MgPbSSe (P-6m2), (11-20) surface, 8.0 Å film by GGA-PBEsol -> ionisation energy 5.2 eV
Mg₂SeS (P-4m2) by GGA-PBEsol -> Hill shear modulus 16.47 GPa, E_Hill 44.77 GPa, energy of mixing ΔE_mix (reference states: MgSe and MgS, both in space group F-43m) 7.051 meV atom⁻¹, isotropic Poisson ratio (VRH) 0.359, polycrystalline longitudinal elastic wave velocity vl 5.238 km/s, shear sound speed (polycrystalline) 2.456 km/s
Mg₂Zn₃SSe₄ (Imm2) by r2SCAN+D3(BJ) -> harmonic mean of the directional hole effective masses 0.489 m₀
Ti2InN (P63/mmc), (11-20) surface, 4.6 Å film by r2SCAN+SOC (remark: doubtful: it includes the strain energy of another functional's geometry) -> surface energy per unit area 1.9 J/m^2
Sc7Te (Cmcm), Se substituting for Te, 1 in 4 by r²SCAN -> D(E) averaged from about 0.4 eV below to about 0.4 eV above EF 1.201 states/eV per atom
NbW₂ (Cmmm), (100) facet, 4.8 Å thick by r²SCAN -> D(E) averaged from about 0.2 eV below to about 0.2 eV above EF 1.028 states/eV per atom
Ba₅Ag₃ (Fmmm) by GGA-PBEsol -> a-axis length 12.23 Å, unit cell dimension b 12.24 Å, lattice constant c 16.39 Å
Y₂CrAgC (P4/mmm), Zr-for-Y substitution (Zr_Y), 1 out of 12 by r²SCAN -> substitutional energy 0.4 eV
AlB₂P₂As (I-4m2), (100) facet, 3.4 Å thick by PBEsol+D3(BJ) (remark: doubtful: it includes the strain energy of another functional's geometry) -> surface energy per unit area 1.2 J/m^2
InGa₃Al₂AsSb₅ (P1) by GGA-PBEsol -> volume 29 Å3/atom
orthorhombic SrSnO₃ (Pnma), Ba-for-Sr substitution (Ba_Sr), 1 out of 8 by HSE (remark: doubtful: the cell isn't fully relaxed) -> substitutional energy 0.3 eV
Pb₆S₂SeTe₃ (C2), neutral Te self-interstitial (Teᵢ), 36-atom simulation cell, with respect to the elemental phases by GGA-PBEsol -> E_f 2.1 eV
Fe₅Ge (P-3m1) by SOGGA -> magnetic moment 1.7 μ_B/atom
CrTiHfN₃ (Cm) by GGA-PBEsol -> a-axis length 10.04 Å, unit cell dimension b 3.048 Å, lattice constant c 8.548 Å
ScAsO₃ (R3m) by rSCAN -> volume 14 Å3/atom
CoNi3Cu3 (R3m) by PBEsol+DMFT -> max. long-lived d moment (PM state) 0.917 Bohr magnetons, largest instantaneous d-electron local moment 1.634 Bohr magnetons, quasiparticle mass enhancement 2.232
MgScZr₂ (P4mm) by DFT-LDA -> calculated bandgap energy 0.0 eV
Ho₂SbO₂ (I4/mmm) by PBEsol+SOC -> D(E) averaged from about 0.2 eV below to about 0.2 eV above EF 1.508 states/eV per atom, largest local spin magnetic moment μ_spin 3.633 Bohr magnetons, magnitude of the largest atomic orbital magnetic moment 3.765 Bohr magnetons
Hf₂GeSiO₈ (C2), neutral O monovacancy (V_O) (next to 1 Si), 24-atom simulation cell, with respect to the elemental phases by GGA-PBEsol (remark: doubtful: it relaxed to a cell whose proportions differ from the given one's by over 8%) -> E_f 6.0 eV
CuTaO₃ (C2/m), S-for-O substitution (S_O) (next to 1 Cu and 2 Ta), doped with 8.33% sulfur by HSE -> calculated largest eigenvalue gap in the neighborhood of the Fermi level 2.643 eV, calculated energy gap between occupied and unoccupied states 2.643 eV; vs lab value: undoped CuTaO3 (R-3c): band gap = 2.23 eV (powder, diffuse reflectance)
InScAl2O6 (Cm) by GGA-PBEsol (remark: doubtful: the cell and its end members may not have kept one structure) -> energy of mixing ΔE_mix (reference states: InSc₃O₆ and InAl₃O₆, both in space group Cm) 6.926 meV atom⁻¹
NiAl2O4 (I41/amd), Li substituting for Ni, 1 in 4 by AM05 -> D(E) averaged from about 0.4 eV below to about 0.4 eV above EF 0.301 states/eV per atom, DOS spin polarization near EF -99.44 %, net spin magnetisation per cell 6.999 Bohr magnetons, largest local spin magnetic moment μ_spin 1.742 Bohr magnetons
IrRhCuSi (F-43m), neutral Si monovacancy (V_Si), calculated in a cell of 32 atoms by HSE (remark: doubtful: the average over energy may be far from the value at the Fermi level itself, and can even change the other way) -> D(E) averaged from about 0.4 eV below to about 0.4 eV above EF 0.388 states/eV per atom
delafossite ScCuO₂ (R-3m), Rh-for-Cu substitution (Rh_Cu), 1 out of 13 by AK13 (remark: doubtful) -> calculated largest eigenvalue gap in the neighborhood of the Fermi level 1.729 eV, calculated energy gap between occupied and unoccupied states 0.379 eV; vs lab value: undoped ScCuO2 (3-layer polytype, R-3m): optical gap = 3.88 eV (powder, UV-vis absorption spectra)
Sr₂HfAlO₆ (Fm-3m), Ca-for-Sr substitution (Ca_Sr), 1 out of 8 by r2SCAN+D3(BJ) -> substitutional energy 0.4 eV
SrAu₂Ge₂ (P4/nmm), (110) facet, 4.4 Å thick by GGA-PBEsol -> surface energy per unit area 0.8 J/m^2
Ti₃In (Pmmn) by MS-PBEl (remark: doubtful: it includes the strain energy of another functional's geometry) -> formation enthalpy -0.2 eV per atom
HfZrTaS₆ (P312), neutral Zr self-interstitial (Zrᵢ), calculated in a cell of 27 atoms by HSE06+D3(BJ) -> D(E) averaged from about 0.4 eV below to about 0.4 eV above EF 0.313 states/eV per atom
Zr₅Ge₃ (P6₃/mcm), Sn-for-Ge substitution (Sn_Ge), 1 out of 12 by r²SCAN -> substitutional energy 0.9 eV
LaGaAl₂O₆ (P-1) by GGA-PBEsol -> K0 136 GPa
Pb₂SSe (Cm), As-for-S substitution (As_S) (site 3 of 3), doped with 16.7% arsenic by HSE -> calculated energy gap between occupied and unoccupied states 0.000 eV
Sc3ZrN4 (Cmmm), neutral N vacancy (next to 4 Sc and 2 Zr), 32-atom cell, from the pure elements by HSE (remark: doubtful: it includes the strain energy of another functional's geometry) -> E_f 4.3 eV